Simulation summary

According to DFT-PBEsol, tetragonal YScAl2N4 (P4/mmm, No. 123) (remark: without LO-TO splitting) has a highest Γ-point phonon frequency of 674 1/cm.

According to hybrid DFT (HSE06), tetragonal Mg5Se2Te3 (I-4m2, No. 119) has a lowest zone-centre optic mode frequency (negative when imaginary) of 42.05 1/cm.

At the SevenNet-l3i5 (machine-learned potential) level, tetragonal W4Rh (I4/m, No. 87) shows an atomic volume of 16.0 Å³ per atom.

At the DFT-PBEsol level, tetragonal Ca10CuAg (I4/mmm, No. 139) shows an aggregate compressional wave velocity VP of 3.994 km s⁻¹, a transverse elastic wave velocity in the polycrystal of 2.189 km s⁻¹ and a Debye temperature from elastic wave velocities of 224.1 K.

According to DFT (LDA), monoclinic Cd2BN2Cl (C2/c, No. 15) has a mean electronic dielectric constant ε∞ of 4.444 and a static refractive index n(0) averaged over directions of 2.108.

According to HISS, tetragonal ZrAgZnIn (P4mm, No. 99) has an electronic DOS in a window of about ±0.2 eV centered on the Fermi energy of 0.348 states/eV per atom and a Fermi-surface average of vF of 7.051 10⁵ m/s.

According to DFT-PBEsol, tetragonal Y2ZrInO (P4/mmm, No. 123) has a formation enthalpy of -1.41 eV per atom.

In the lab, Li3P (Na3As type, P63/mmc) shows a density of 1.43 g/cm³ (298 K). At the DFT (r2SCAN) level, cubic Li3P (Pm-3n, No. 223) shows an a of 4.740 angstrom, a ρ of 1.615 g/cm^3 and a mean NN distance of 2.440 angstrom.

At the DFT (r2SCAN) level, CaAuAs (P63mc) (remark: doubtful) shows a lowest zone-centre optic mode frequency (negative when imaginary) of 22.29 1/cm.

At the BEEF-vdW level, tetragonal HfCo2Ag (P4/mmm, No. 123) (on the lattice of HfCo2Cu) (remark: without LO-TO splitting) shows a highest Γ-point phonon frequency of 271 1/cm.

According to hybrid DFT (HSE06), tetragonal Ba3Sc2Cu2O5S2 (I4/mmm, No. 139) has a lowest zone-centre optic mode frequency (negative when imaginary) of 60.11 1/cm.

At the DFT-PBEsol level, trigonal MgCd2Te3 (P-3m1, No. 164) shows an electronic DOS in a window of about ±0.2 eV centered on the Fermi energy of 0.365 states/eV per atom.

At the DFT (r2SCAN) level, rhombohedral VFe4AlPb2 (R-3m, No. 166) shows an atomic volume of 13.7 Å³ per atom.

According to r2SCAN+SOC, rhombohedral Ga4AlN2As3 (R3m, No. 160) has an electronic DOS in a window of about ±0.2 eV centered on the Fermi energy of 0.089 states/eV per atom.

At the DFT-PBEsol level, cubic NbW (Fd-3m, No. 227) shows a bulk modulus K of 253 GPa.

At the PET-OMat-S (machine-learned potential) level, trigonal HfTi2Cu3 (P-3m1, No. 164) shows a formation enthalpy of -0.07 eV per atom.

At the SevenNet-0 (machine-learned potential) level, YGaO2Te (P4mm) shows an elastic stiffness c44 of 11.35 GPa, a ν_VRH of 0.353, an aggregate compressional wave velocity VP of 4.246 km s⁻¹, a transverse elastic wave velocity in the polycrystal of 2.024 km s⁻¹ and a Debye temperature from elastic wave velocities of 252.0 K.

According to HSE06+D3(BJ), rhombohedral SrBi2O4 (R-3m, No. 166) has a theoretical band gap of 3.16 eV.

Experiment gives PbO (P4/nmm) a band gap of 1.9 eV (tetragonal alpha-PbO, optical measurement). According to hybrid DFT (HSE06), tetragonal PbO has a theoretical band gap of 1.91 eV.

At the DFT (r2SCAN) level, rhombohedral CdCN2 (R-3m, No. 166) (+3% biaxial strain in the (11-20) plane, other dimensions held) shows a mean NN distance of 1.534 angstrom, a shortest Cd nearest-neighbour distance of 2.425 angstrom and a distance from cadmium to the furthest atom in its first coordination sphere of 2.467 angstrom.

According to SevenNet-0 (machine-learned potential), Li2AgPSe2S2 (Fmm2) has an atomic volume of 22.5 Å³ per atom.

According to DFT (r2SCAN), monoclinic K2SrMg2S4 (C2/m, No. 12) has an atomic volume of 27.1 Å³ per atom.

According to DFT (r2SCAN), trigonal Sc6O (P-31m, No. 162) has an atomic volume of 21.0 Å³ per atom.

According to PET-OMAD-S (machine-learned potential), orthorhombic TaTiCo (Ima2, No. 46) has an atomic volume of 14.6 Å³ per atom.

According to MACE-MPA-0 (machine-learned potential), rhombohedral Hf3ON (R3m, No. 160) has a bulk modulus K of 167 GPa.

According to optPBE-vdW, hexagonal SrAuSi (P-6m2, No. 187) has a Debye temperature from elastic wave velocities of 229.7 K.

At the DFT-PBEsol level, Ag2Cu (I4/mcm) shows an atomic volume of 15.3 Å³ per atom.

According to DFT (r2SCAN), triclinic MoWV8 (P-1, No. 2) has an electronic DOS in a window of about ±0.4 eV centered on the Fermi energy of 1.311 states/eV per atom, a largest normal-mode wavenumber at the simulation cell's Brillouin-zone center of 264.1 1/cm and an E_mix (ref. MoV4 and WV4, both I4/m) of 1.019 meV atom⁻¹.

At the DFT-PBEsol level, tetragonal TiGe (P4/mmm, No. 123) (remark: doubtful) shows a Fermi-surface average of vF of 4.120 10⁵ m/s.

According to DFT (r2SCAN), orthorhombic Al5N2Sb3 (Imm2, No. 44) (remark: doubtful: two programs disagree under PBEsol) has an a of 3.772 angstrom, a b lattice parameter of 19.20 angstrom, a c-axis length of 5.426 angstrom and a mean interatomic distance between antimony and its 4 nearest neighbouring atoms of 2.638 angstrom.

According to DFT-PBEsol, monoclinic Ga3NSbAs (Cc, No. 9) has a theoretical band gap of 0.00 eV.

At the DFT-PBEsol level, rhombohedral Cd4BeTe5 (R3m, No. 160) (+2% uniaxial strain along [0001]) shows a theoretical band gap of 0.77 eV.